Computed values

Within DFT-PBEsol, NaBa$_2$Fe$_2$N$_3$ (C2/c) is found to have an average volume per atom of 17 Å³/atom. Within DFT-HSE06, Ba4SbTe2I (F222) is found to have an average volume per atom of 44 Å³/atom. Hg$_2$ZnSb$_2$ (P3m1) (+0.5% biaxial strain in the (0001) plane) was studied in LAK, where its D(E) averaged from about 0.2 eV below to about 0.2 eV above E$_F$ equals 0.393 states/eV per atom. Ti$_2$Co$_3$Ge (P6$_3$/mmc) (on the lattice of Hf2Co3Ge) was studied in DFT-HSE06, where its calculated band gap E$_g$ equals 0.0 eV. IrNi$_2$AgO$_6$ (R3) was studied in SevenNet-0 (machine-learned potential), where its average volume per atom equals 11 Å³/atom. Within DFT-PBEsol, Li3N (P6/mmm) (-1.2% biaxial strain in the (0001) plane) is found to have an average volume per atom of 11 Å³/atom. Measurements on unstrained Li3N (P6/mmm) find a volume of 11.36 Å³/atom (diffraction). Cu$_2$Co$_2$PtAl$_5$ (C2/m) was studied in DFT-PBEsol, where its average volume per atom equals 13 Å³/atom. HfMn3Zn8 (P3m1) was studied in rev-vdW-DF2, where its D(E) averaged from about 0.4 eV below to about 0.4 eV above E$_F$ equals 0.659 states/eV per atom, its spin polarization around the Fermi energy equals -60.24 % and its largest atomic spin magnetic moment equals 3.633 Bohr magnetons.